Calculated properties

r²SCAN+rVV10 gives half-Heusler TiIrSb (remark: without LO-TO splitting) a top zone-centre optical mode of 234 cm^-1.
r2SCAN meta-GGA predicts that AcInSe2 (R-3m) (remark: without LO-TO splitting) has a top zone-centre optical mode of 138 cm^-1.
r²SCAN+rVV10 predicts that Pt₂SeS₃ (R3̄m) (remark: without LO-TO splitting) has a top zone-centre optical mode of 346 cm^-1.
HSE06 hybrid DFT predicts that Cs3BiF6 (Fm-3m) (remark: without LO-TO splitting) has a top zone-centre optical mode of 460 cm^-1.
r2SCAN meta-GGA gives CsLuF₄ (P2₁/c) (remark: without LO-TO splitting) a top zone-centre optical mode of 557 cm^-1.
r2SCAN meta-GGA gives YTiNbO₆ (P2₁/c) (remark: without LO-TO splitting) a top zone-centre optical mode of 865 cm^-1.
r²SCAN+rVV10 predicts that TaO₂I (Cmcm) (remark: without LO-TO splitting) has a top zone-centre optical mode of 650 cm^-1.
r²SCAN+rVV10 predicts that Hg2As3I (C2/c) (remark: without LO-TO splitting) has a top zone-centre optical mode of 260 cm^-1.
r2SCAN meta-GGA gives CaCrO₄ (I4₁/amd) (remark: without LO-TO splitting) a top zone-centre optical mode of 944 cm^-1.
DFT (PBEsol) gives Na5CuO2Te (P4/mmm) (remark: without LO-TO splitting) a top zone-centre optical mode of 641 cm^-1.
r2SCAN meta-GGA predicts that Ag₉Au₇S₈ (R3̄m) (remark: without LO-TO splitting) has a top zone-centre optical mode of 376 cm^-1.
r2SCAN meta-GGA gives RbBr₃ (Pnma) (remark: without LO-TO splitting) a top zone-centre optical mode of 211 cm^-1.
r2SCAN meta-GGA gives Ca(N3)2 (C2/c) (remark: without LO-TO splitting) a top zone-centre optical mode of 2281 cm^-1.
r2SCAN meta-GGA gives YB₃O₆ (C2) (remark: without LO-TO splitting) a top zone-centre optical mode of 1493 cm^-1.
r²SCAN+rVV10 gives NaZnScSe₃ (Pnma) (remark: without LO-TO splitting) a top zone-centre optical mode of 298 cm^-1.
r²SCAN+rVV10 predicts that Cs₄ZnGe₃Cl₁₂ (R3m) (remark: without LO-TO splitting) has a top zone-centre optical mode of 302 cm^-1.
r²SCAN+D4 gives TaOCl2 (C2/m) (remark: without LO-TO splitting) a top zone-centre optical mode of 451 cm^-1.
r2SCAN meta-GGA predicts that Cu₃VSe₄ (P4̄3m) (remark: without LO-TO splitting) has a top zone-centre optical mode of 350 cm^-1. In experiments on Cu3VSe4 (P-43m), the highest zone-centre phonon is 343.3 cm⁻¹ (nanostructure, Raman).
r2SCAN meta-GGA gives K2CN2 (C2/m) (remark: without LO-TO splitting) a top zone-centre optical mode of 2012 cm^-1.
r²SCAN+rVV10 gives Na2TlBi (Fm-3m) (remark: without LO-TO splitting) a top zone-centre optical mode of 159 cm^-1.
HSE06 hybrid DFT gives LiSiBO₄ (I4̄) (remark: without LO-TO splitting) a top zone-centre optical mode of 1014 cm^-1.
r²SCAN+rVV10 gives Li₄Sr₃CaAs₄ (P6₃mc) (remark: without LO-TO splitting) a top zone-centre optical mode of 437 cm^-1.
r²SCAN+rVV10 predicts that AsTeI (Pnma) (remark: without LO-TO splitting) has a top zone-centre optical mode of 220 cm^-1.
r2SCAN meta-GGA predicts that palmierite-type Ba₃Nb₂O₈ (remark: without LO-TO splitting) has a top zone-centre optical mode of 856 cm^-1.
r2SCAN meta-GGA gives Cs₃AsO₄ (R3m) (remark: without LO-TO splitting) a top zone-centre optical mode of 800 cm^-1.
r²SCAN+rVV10 gives K₂AgSb (Cmcm) (remark: without LO-TO splitting) a top zone-centre optical mode of 195 cm^-1.
r²SCAN+rVV10 gives K2PtSe2 (Immm) (remark: without LO-TO splitting) a top zone-centre optical mode of 219 cm^-1.
r²SCAN+rVV10 predicts that NaBaP (P63/mmc) (remark: without LO-TO splitting) has a top zone-centre optical mode of 261 cm^-1.
r²SCAN+rVV10 gives SnS (P6₃mc) (remark: without LO-TO splitting) a top zone-centre optical mode of 293 cm^-1.
r2SCAN meta-GGA predicts that SrZrO3 (Pnma) (remark: without LO-TO splitting) has a top zone-centre optical mode of 787 cm^-1.
r2SCAN meta-GGA gives TaO(PO₄) (Imm2) (remark: without LO-TO splitting) a top zone-centre optical mode of 1106 cm^-1.
r²SCAN+rVV10 gives Na3AlF6 (P21/c) (remark: without LO-TO splitting) a top zone-centre optical mode of 633 cm^-1. Experimentally, Na3AlF6 (P21/c) has a highest zone-centre phonon of 608 cm⁻¹ (powder, 295 K, ATR infrared).